First-principles data

With DFT (r2SCAN), we obtain for gallium monoxide (GaO) (space group Imm2, no. 44) (-1% strain applied along the [010] axis) a distance from oxygen to the furthest atom in its first coordination sphere of 1.897 Å and a mean strain normal to the load axis of 0.183 %. Calculations on GeS₂Se₂Zr (space group P3̄m1, no. 164) with r2SCAN+rVV10 (remark: without LO-TO splitting) yield a highest optical phonon frequency at Γ of 349 cm^-1. Calculations on La₄O₁₂Ti₃ (space group R3̄, no. 148) with DFT (r2SCAN) yield a low-frequency dielectric constant of 58.5. Calculations on GaScTe₃ (space group Cmc2₁, no. 36) with BEEF-vdW yield an atomic volume of 33.8 Å3/atom. With PET-OMat-S (machine-learned potential), we obtain for Ag3VTe4 (space group P-43m) (-2% biaxial strain in the (110) plane) an elastic strain energy of 2.657 meV per atom and an average in-plane stress (tensile positive) of -0.512 GPa. Calculations on BrCs₂I₃Mg (space group Immm, no. 71) with hybrid DFT (HSE06) yield a calculated band gap of 3.83 eV. Calculations on In₅NP₄ (space group R3m, no. 160) with DFT (r2SCAN) yield an atomic volume of 23.6 Å3/atom. With DFT (PBEsol), we obtain for CaMg3H4As4 (space group P2) a CBM effective mass of 0.18 m_e. With DFT (r2SCAN), we obtain for Al₂Sc₃Zn (space group P4/mmm, no. 123) (under biaxial strain of +3% in the (110) plane) an average DOS within approximately ±0.2 eV of the Fermi level of 0.527 states/eV per atom, an elastic strain energy of 19.26 meV per atom and an average in-plane stress (tensile positive) of 5.106 GPa. With PBEsol+DMFT, we obtain for PtNi2Pb (space group I-4m2) a calculated band gap of 0.00 eV. Calculations on AgAu₃Li₄Te₄ (space group C2/m, no. 12) with DFT (PBEsol) yield an atomic volume of 24.8 Å3/atom. With r2SCAN+D3(BJ), we obtain for Cd₂S₃Zn (space group Cmc2₁, no. 36) (remark: without LO-TO splitting) a highest optical phonon frequency at Γ of 323 cm^-1. With hybrid DFT (HSE06), we obtain for CaCl₆Mn (space group C2, no. 5) a maximum spin magnetic moment on a single atom of 3.299 μ_B. Calculations on YTeO (space group Cmce) with DFT (PBEsol) yield a heat of formation of -2.32 eV per atom. Calculations on Ti2Ni (space group I4/mmm) (-1.2% biaxial strain in the (001) plane) with EAM (force field) yield an atomic volume of 15.3 Å3/atom. As measured, unstrained Ti2Ni (Fd-3m) has a volume of 15.11 Å³/atom (diffraction). With r2SCAN+D3(BJ)-ATM, we obtain for NbTa₂ (space group Fd3̄m, no. 227) an average DOS within approximately ±0.4 eV of the Fermi level of 1.119 states/eV per atom. With DFT (PBEsol), we obtain for S₂TlY (space group R3̄m, no. 166) (in the YTlSe₂ lattice) a calculated min. direct gap of 2.328 eV. With r2SCAN+rVV10, we obtain for D019 InTi₃ (space group P6₃/mmc, no. 194) (remark: doubtful: it includes the strain energy of another functional's geometry) a relative total energy (Pm3̄m phase taken as zero) of -15.67 meV per atom. Calculations on potassium hexafluoropalladate(IV) (K₂PdF₆) (space group P3̄m1, no. 164) with DD-r2SCANH yield a calculated min. direct gap of 7.351 eV. With PBEsol+DMFT, we obtain for full-Heusler Co₂GaHf (-1% strain applied along the [111] axis) a largest paramagnetic-state d-shell local moment at long times of 0.392 μ_B, a largest unscreened (instantaneous) d-shell local moment of 1.433 μ_B and a quasiparticle mass renormalisation of 1.772. Calculations on AsIn₃P₂ (space group C222, no. 21) with GFN1-xTB (tight binding) yield a compression modulus of 62 GPa. With PBE0, we obtain for HfN₂Zn (space group I4̄2d, no. 122) a calculated min. direct gap of 4.531 eV. Calculations on BiTeF (space group P63mc) with DFT (r2SCAN) yield an atomic volume of 27.9 Å3/atom. Calculations on CdCoMnNi (space group F4̄3m, no. 216) with PBEsol+DMFT yield a calculated band gap of 0.00 eV.